First-principles data

| Crystal | Space group | Case | Method | Remark | Result | experiment |
|---|---|---|---|---|---|---|
| ScCoPdAl | F-43m | - | MS-B86bl | - | density of states N(E) averaged over approximately E_F ± 0.4 eV 0.318 states/eV per atom; spin polarisation near the Fermi level 48.65 %; maximum site-projected spin moment 1.308 Bohr magnetons | - |
| Hg3Te4Zn | Amm2 | neutral zinc vacancy defect (VZn), 32-atom cell | r2SCAN | - | average outward relaxation of the first-neighbor shell around the defect -0.107 Å; maximum host-atom displacement Δr_max 0.207 Å | - |
| Mo3NbS4Se4 | Pmm2 | - | HSE06+D3(BJ) | - | density of states N(E) averaged over approximately E_F ± 0.4 eV 0.261 states/eV per atom | - |
| Ga4Sb2SnTe | I-42m | tellurium-site phosphorus (PTe), 1 in 4 | r²SCAN+D3(BJ)+SOC | doubtful: it includes the strain energy of another functional's geometry | ΔE_sub 0.3 eV | - |
| AuC2Rb | P4/mmm | rubidium-site barium (BaRb), 1 in 8 | optB88-vdW | doubtful: it includes the strain energy of another functional's geometry | ΔE_sub -0.8 eV | - |
| BaNiSb (110) surface | P213 | 9.7 Å film | r2SCAN | - | γ_surf 0.6 J/m^2 | - |
| NiSi4Zr4 | C2/m | neutral silicon vacancy defect (VSi) (10-fold site), 27-atom cell | r2SCAN | - | average outward relaxation of the first-neighbor shell around the defect -0.007 Å; maximum host-atom displacement Δr_max 0.071 Å | - |
| AgPd2Zn | Fm-3m | palladium-site iron (FePd), 1 in 16 | r²SCAN+rVV10 | - | ΔE_sub 1.7 eV | - |
| Hf2Ni3Pt3 | P63/mmc | - | rVV10 | - | density of states N(E) averaged over approximately E_F ± 0.4 eV 0.218 states/eV per atom | - |
| calcium fluorotitanate (001) surface | Fm-3m | 12.3 Å film | r2SCAN | - | calculated minimum direct band gap 5.083 eV | - |
| Ge4SSe3 | Pm | - | HSE06 | - | calculated largest energy gap near the Fermi level 1.464 eV; calculated highest occupied to lowest unoccupied eigenvalue gap 1.464 eV | GeS0.25Se0.75 (alloy, Pnma): band gap 1.27 eV (nanostructure, diffuse reflectance) |
| CaGePdZn2 | Imm2 | - | PET-OMAD-S (machine-learned potential) | - | isotropic shear modulus μ (Hill approximation) 22.44 GPa; polycrystalline Young's modulus (Hill) 61.48 GPa; polycrystalline Poisson's ratio ν (Hill average) 0.370; longitudinal acoustic velocity (polycrystalline average) 4.107 km/s; transverse sound velocity v_t of the polycrystalline aggregate 1.866 km/s; Debye temperature Θ_D from the average sound velocity 238.8 K | - |
| As2CaNi2Y | P-3m1 | neutral arsenic vacancy defect (VAs), 24-atom cell | r2SCAN | - | density of states N(E) averaged over approximately E_F ± 0.4 eV 0.535 states/eV per atom | - |
| Al5AsSb4 | I-4 | neutral aluminum vacancy defect (VAl) (next to 4 Sb), 40-atom cell, from the pure elements | PBEsol | doubtful | formation enthalpy 2.5 eV | - |
| AuCaSr2 | Pnma | - | r2SCAN | - | E_form -0.5 eV/atom | - |
| M'-yttrium orthotantalate | P2/c | yttrium-site sodium (NaY), 1 in 4 | PBEsol | - | ΔE_sub 9.7 eV | - |